First-principles data

PBEsol run on AcLi3Sb2 (#164) finished: frequency of the lowest Γ-point optical mode (negative values denote imaginary frequencies) = 83.19 1/cm
r²SCAN run on BaPbCo2O6 (P-6m2), no spin finished: length of lattice vector a = 5.529 Å, unit cell dimension c = 4.751 Å, crystal density = 7.372 g/cm^3, ⟨dNN⟩ = 2.047 Å
PBEsol run on ordered Sn0.6Si0.4 (#160), under uniaxial strain of +1.6% in the [11-20] direction finished: volume = 28.7 Å³/atom
LDA run on TiWS2Se2 (P-3m1), on the lattice of NbWS2Se2 finished: density of states N(E) averaged over approximately EF ± 0.4 eV = 0.304 states/eV per atom
SevenNet-l3i5 (machine-learned potential) run on BRh3Sm (#221) finished: volume = 15.3 Å³/atom; vs expt.: volume 14.76 Å³/atom (diffraction)
MACE-MPA-0 (machine-learned potential) run on Be4FeGe (#216) finished: volume = 8.8 Å³/atom
PET-OMat-S (machine-learned potential) run on AlCoU (#189), (0001) plane strained biaxially by +0.75% finished: ΔE vs. the undeformed cell = 0.754 meV per atom, average of the two in-plane principal stresses (tension taken as positive) = 0.965 GPa
LDA run on PdS (palladium sulfide) (#194) finished: bulk modulus = 162 GPa